DFT results

| formula | space group | case | method | remark | result | experiment |
|---|---|---|---|---|---|---|
| gaseous RhBr(CO)3 | - | name: bromotricarbonylrhodium | ωB97M-V without VV10//ωB97X-D3(BJ) | not checked against measurements | mean static electronic polarizability 15.1 Å³ | - |
| substitutional Ti at the Hf site in an amorphous HfO2 stack between TiN(001) electrodes | - | N = 8.6×10¹³ cm⁻², 2.1 Å from the electrode's outermost plane at interface 1, site with 1 N and 5 O bonds | HSE06 | one site in one model; its own relaxation would lower it; far spins add noise; a hybrid's energy for a metal is a doubtful reference; not checked against measurements | formation energy at the electrode's Fermi level (against hcp Ti and hcp Hf) 0.72 eV | - |
| a-SiO2 terminated by OH at an areal density of 4.1 nm⁻² | - | band of the bend of OH bonded to Si (mixed with the Si-O stretch of OH bonded to Si; motion of the slab's own bonds; the 4th highest in wavenumber of 4 such; one mode per cell) at the reacting site before the step O-H* + Hf(NEtMe)4 → O-Hf(NEtMe)3* + HNEtMe, cell area 1.5 nm² | PBEsol | not checked against measurements; one small patch, and a learned potential made the glass; less sure, as it couples to atoms that were held; rough, from few k-points | infrared intensity (per cell, summed over both in-plane directions) 360 km/mol | - |
| underdense amorphous InGaZnO4 of density 4.75 g/cm³ | - | O atom (bonded to 1 In and 2 Ga at 1.87 to 2.05 Å), pristine, quenched model 6 | r2SCAN with semicore states | such values missed their lab check; a learned potential made the glass | quadrupole coupling C_Q of ¹⁷O 6.73 MHz | - |
| Si dangling bond (backed by three O) with added H near the interface of nitrided SiO2 on Si(110) | - | depth in a-SiO2 = 6.1 Å, relative to interface 1 | HSE06 | one site in one model; a lower structure may be missing; this method missed its lab check | binding energy (positive if bound) relative to interstitial H 5.3 Å into the amorphous SiO2 (Fermi level at the VBM of Si) 2.18 eV; binding energy (positive if bound) relative to interstitial H 5.3 Å into the amorphous SiO2 (Fermi level at mid-gap of Si) 3.11 eV; binding energy (positive if bound) relative to interstitial H 5.3 Å into the amorphous SiO2 (Fermi level at the CBM of Si) 3.14 eV | - |
| Ru2YGe2 | I4/mmm, no. 139 | structure optimized with r2SCAN | LAK | - | ballistic conductance per area (across the (001) plane) 0.623 ×10¹⁵ S/m²; ballistic conductance per area (across the (100) plane) 0.449 ×10¹⁵ S/m²; ballistic conductance per area (across the (110) plane) 0.435 ×10¹⁵ S/m²; ballistic conductance per area (across the (101) plane) 0.486 ×10¹⁵ S/m²; ballistic conductance per area (across the (111) plane) 0.441 ×10¹⁵ S/m² | - |
| silver (Ag) | Fm-3m, no. 225 | freestanding [111]-oriented nanowire, 0.56 nm in diameter,, 10 atoms per unit cell, T = 300 K, transport along the wire axis | RPBE on rescaled r2SCAN geometries | not checked against measurements; partly reconstructed from the ideal cut | ballistic conductance (Fermi level shifted by -0.2 eV) 3.00 G₀; ballistic conductance (Fermi level shifted by -0.1 eV) 3.00 G₀; ballistic conductance (Fermi level shifted by +0.1 eV) 2.99 G₀; ballistic conductance (Fermi level shifted by +0.2 eV) 2.80 G₀ | - |
| C15 Ni2Hf | - | - | r²SCAN | - | lattice constant a 6.864 Å | a = 6.906 Å (diffraction) |
| reaction InFI2⁺(g) → InI2(g) + F⁺(g) | - | - | ωB97M-V//ωB97X-D3(BJ) | not checked against measurements | dissociation energy at 0 K 12.12 eV | - |
| Ru2Si | Pnma, no. 62 | stoichiometric compound | r2SCAN + transition-state theory with r2SCAN vibrations | this method missed its lab check on diffusion in compounds; a lower path may exist | Arrhenius activation energy at 300 °C of the net-transport (not tracer) diffusivity of Si (along a) 3.77 eV; log10 of the net-transport (not tracer) diffusivity of Si in cm²/s at 100 °C (along a) -51.2; log10 of the net-transport (not tracer) diffusivity of Si in cm²/s at 300 °C (along a) -33.6; log10 of the net-transport (not tracer) diffusivity of Si in cm²/s at 400 °C (along a) -28.6; prefactor of the net-transport (not tracer) diffusivity of Si (along a) 0.4 cm²/s; activation volume of the net-transport (not tracer) diffusivity of Si (along a) 0.95 atomic volumes | - |
| gas-phase dissociation GeMe3(OSiH3) → GeMe3 + SiH3O | - | - | r2SCAN-D4//ωB97X-D3(BJ) | not checked against measurements | bond dissociation energy at 0 K 4.58 eV | - |
| gaseous TiCl | - | name: titanium monochloride | ωB97M-V//ωB97X-D3(BJ) | - | vertical ionization energy 6.96 eV | - |
| Mo(110) (clean surface) | - | reaction C2H5S* → C2H4 + SH* at a full inhibitor layer of diethyl sulfide (bound by Et2S → C2H5S* + C2H5*; 2.6 per nm²), 1.54 nm² supercell | r2SCAN+rVV10 | the reference surface relaxed to a lower form; the saddle may be that of another motion | Bader charge of the reacting S atom at the transition state -0.87 e; Bader charge of the reacting H atom at the transition state 0.14 e | - |
| isolated system of one neutral vanadium atom and one neutral technetium atom | - | pair energy minus the sum of the isolated-atom energies, lowest state found | scalar-relativistic MP2 | not checked against measurements | interaction energy (0.7 Å apart) 522.1 eV; interaction energy (0.8 Å apart) 287.9 eV; interaction energy (0.9 Å apart) 161.3 eV; interaction energy (1 Å apart) 90.47 eV; interaction energy (1.1 Å apart) 48.76 eV | - |
| AlTiN2 | I41/amd, no. 141 | point defect Ag_{i}, ordered alloy | PBEsol on r2SCAN geometries | not checked against measurements | solution energy (against bulk Ag) 11.56 eV | - |
| ruthenium (Ru) | P63/mmc, no. 194 | Cr solute atom at an Ru lattice site near the I1 SF on (0001) | r²SCAN | - | magnetic moment of Cr (on the site nearest the fault plane) 2.23 μB; magnetic moment of Cr (far from the fault) 1.84 μB | - |
| SiI(ads) + H(ads) → HI(ads) + Si(ads) on Si-terminated NbSi2(10-12) | - | - | rev-vdW-DF2 | this method missed its lab check; a pose with a barely broken bond is lower; the saddle is mainly another motion than the bond's breaking | activation barrier from the separately adsorbed reactants 1.98 eV | - |
| H_1 on Ni(111) | - | - | r2SCAN+rVV10 | not checked against measurements | adsorption energy from the free atom (negative if bound) -2.960 eV | - |
| gas-phase dissociative electron attachment e⁻ + Ta(O)Me2 → TaMe2 + O⁻ | - | - | CCSD(T)//ωB97X-D3(BJ) | not checked against measurements; spin-contaminated | thermochemical threshold energy at 0 K 6.96 eV | - |
| rock-salt titanium carbide | Fm-3m, no. 225 | - | r2SCAN+rVV10//rev-vdW-DF2 | not checked against measurements | formation energy -1.02 eV per atom | formation enthalpy -0.9561 eV/atom (298 K) |
| SiF4 on hydroxylated rutile SnO2(110) (4.7 terminal OH, 4.7 bridging OH per nm²) | - | undissociated, 0.78 molecules/nm² | r2SCAN+rVV10 | - | deformation energy of the surface 0.65 eV; deformation energy of the adsorbate 1.51 eV; interaction energy of the deformed adsorbate and surface -2.65 eV; nonlocal dispersion term of the adsorption energy -0.24 eV; zero-point energy change on adsorption 0.03 eV; highest harmonic wavenumber of the adsorbate 944 cm-1 | - |
| vapor-phase ligand metathesis of BCl3 with SiH(CH3)3 giving BHCl2 and SiCl(CH3)3 | - | - | transition-state theory with Eckart tunneling on ωB97M-V//ωB97X-D3(BJ) | not checked against measurements | log10 of the rate constant in cm³ molecule⁻¹ s⁻¹ (100 °C, high-pressure limit) -22.7; log10 of the rate constant in cm³ molecule⁻¹ s⁻¹ (200 °C, high-pressure limit) -20.9; log10 of the rate constant in cm³ molecule⁻¹ s⁻¹ (300 °C, high-pressure limit) -19.7; log10 of the rate constant in cm³ molecule⁻¹ s⁻¹ (400 °C, high-pressure limit) -18.8 | - |
| a-InGaZnO (In:Ga:Zn = 1:1:2) | - | Ga atom (neighbours O at 1.82, 1.83 and 1.84 Å; nearest metal Zn at 2.82 Å; 1.81 Å from the defect) with the most spin in its sphere at an O vacancy holding one H (charge 0; as H on metal; the missing O was bonded to 1 Ga and 3 Zn; nearest metals Zn at 1.8 Å, Ga at 1.8 Å, Zn at 2.9 Å, Zn at 3.4 Å and Zn at 3.4 Å) | LAK on r2SCAN geometries | not checked against measurements; a learned potential made the glass; the isotropic part lacks core polarization; this form is never the stable one in HSE06 | isotropic ⁶⁹Ga hyperfine coupling 919 MHz; principal ⁶⁹Ga hyperfine value (smallest in size) 858 MHz; principal ⁶⁹Ga hyperfine value (middle in size) 860 MHz; principal ⁶⁹Ga hyperfine value (largest in size) 1039 MHz | - |
| Er-substituted Pbca Hf0.5Zr0.5O2 (antipolar orthorhombic), Er/(all cations) = 6.25%, compensating O vacancy site fraction = 1.56% | - | σ = 0, single SQS configuration, Hf15Zr15Er2O63 | LDA | not checked against measurements | energy relative to the polar Pca21 phase -12.2 meV per formula unit | - |
| the gas-phase dissociative electron attachment e⁻ + acnac → CH3CCHC(O)CH3⁻ + NMe | - | parent molecule: the neutral radical of the 4-methylamino-3-penten-2-onato ligand | ωB97M-V//ωB97X-D3(BJ) | not checked against measurements | thermochemical threshold energy at 0 K 2.57 eV | - |
| wurtzite AlN alloyed with Ca and Hf at 16.7% and 16.7% of the cation sites, respectively | - | (0001) film, ε_xx = ε_yy = -3%, single SQS cell (Al32Ca8Hf8N48), single ferroelectric domain | r2SCAN+rVV10 | not checked against measurements | elastic constant C11 291 GPa; elastic constant C12 145 GPa; elastic constant C13 125 GPa; elastic constant C33 289 GPa; elastic constant C44 62 GPa | - |
| polar orthorhombic (Pca21) Hf0.5Zr0.5O2 with Sc on 6.25% of the cation sites and compensating vacancies on 1.56% of the O sites | - | (111) film, +3% epitaxial strain, one Hf15Zr15Sc2O63 SQS supercell | r2SCAN+rVV10 | - | density 7.714 g/cm³; effective polar phonon frequency 259 cm-1 | - |
| gas-phase reaction Ir(EtCp)(CO)2 + NH3 → Ir(NH2)(CO)2 + EtCpH | - | - | ωB97M(2)//PBE0-D3(BJ) | not checked against measurements; the saddle lies below the separated products; the barrier from the reactants' complex may be much higher | activation enthalpy at 298 K (one step, from separated reactants) 128.7 kJ/mol | - |
| one Ta atom on suspended single-layer 1H-WS2 with two vertically aligned S vacancies, one per face | - | - | RPBE on r2SCAN+rVV10 geometries | the same calculation in r2SCAN+rVV10 missed its lab check | binding energy (at its deepest site, against the free atom, positive if bound) 4.80 eV; energy relative to the free atom (at the transition state for passing through) -0.30 eV; energy relative to an adatom on the pristine sheet (at its deepest site) -3.26 eV; energy relative to an adatom on the pristine sheet (at the transition state for passing through) 1.25 eV | - |
| vapor-phase Si2H6 addition to MoO2F2 producing MoO(SiH3O)(SiH3)F2 | - | - | CCSD(T)//ωB97X-D3(BJ) | not checked against measurements; its basis overbinds saddles with such heavy atoms, so the barrier is probably too low | activation enthalpy at 298 K (from separated reactants, singlet path) 115.8 kJ/mol | - |
| borophosphosilicate glass (Si28B6P4O75, B:P:Si = 3:2:14) | - | reaction P=O + H2O → P(OH)-OH of one molecule with one P=O bond, for one 1.45 Å P=O bond chosen for a low-energy transition state, attacked P bonded to 4 O, double-bonded O to 1 P | r2SCAN on r2SCAN+rVV10 geometries | barely checked against measurements; the glass is a bond-switching model; other bonds change too; probably about 0.2 eV too low, to judge by coupled cluster on molecules; the highest of 2 saddles; includes the molecule's move from another atom, where it may react more easily; a higher saddle may lie on the way | activation barrier (from the molecule's lowest state beside the bond) 0.67 eV | - |
| parallel-plate capacitor of wurtzite-type Al0.67Sc0.33N(0001) with both Pt(111) plates grounded | - | film: 6 cation layers, single domain, alloy ordering: zigzag minority-cation chains, electrodes: FCC Pt strained to film, interfaces: abrupt | PBEsol with a finer k-mesh on r2SCAN+rVV10 geometries | the same calculation in HSE06 missed its lab check; the film is so thin that its interfaces distort its middle | electron barrier (interface that the polarization points away from) 1.65 eV; electron barrier (interface that the polarization points toward) 1.85 eV; hole barrier (interface that the polarization points away from) 1.21 eV; hole barrier (interface that the polarization points toward) 1.02 eV | - |